Calculated properties

crystal; space group; theory; formation energy from the elements [eV/atom]; expt.
hexagonal MoWTaTlSe6; P-6, No. 174; r2SCAN+rVV10; -0.72; -
Ti3P4; R-3m; r²SCAN; -1.02; -
hexagonal gallium oxyhydroxide (GaO(OH)); P6_3mc, No. 186; r2SCAN+rVV10; -1.69; GaO(OH) (Pnma): formation enthalpy -705.1 kJ/mol (powder, from solubility measurements and heat-capacity entropy)
monoclinic germanium arsenide; -; HSEsol; -0.06; -
triclinic Zn2CaRb2Si2H10; P-1, No. 2; r²SCAN; -0.23; -
monoclinic Ti10O13; C2/m, No. 12; r2SCAN+U; -2.93; -
tetragonal ordered Mg0.75Zn0.25Sc2Se4; P-4m2, No. 115; r²SCAN; -1.78; -
triclinic Mo3Li2S4; P-1, No. 2; r²SCAN; -1.08; -
monoclinic Zn15Mg16BaTe32; C2, No. 5; HSEsol; -0.81; -
orthorhombic CuCsSiS3; C222_1, No. 20; r2SCAN+rVV10; -0.91; -
CaLa7Bi7TeO32; P1; r²SCAN; -2.12; -
trigonal ScHo3Li4Te8; P-3m1, No. 164; r2SCAN+rVV10; -1.48; -
hexagonal Ni6P2S; P-62m, No. 189; r2SCAN+rVV10; -0.34; -
monoclinic Nb2Ti7C6Sb2; C2/m, No. 12; r²SCAN; -0.82; -
AlSi3C3NF; P-3m1; r2SCAN+rVV10; -0.96; -
monoclinic mercury(II) metavanadate (HgV2O6); C2/m, No. 12; r2SCAN+U; -1.93; -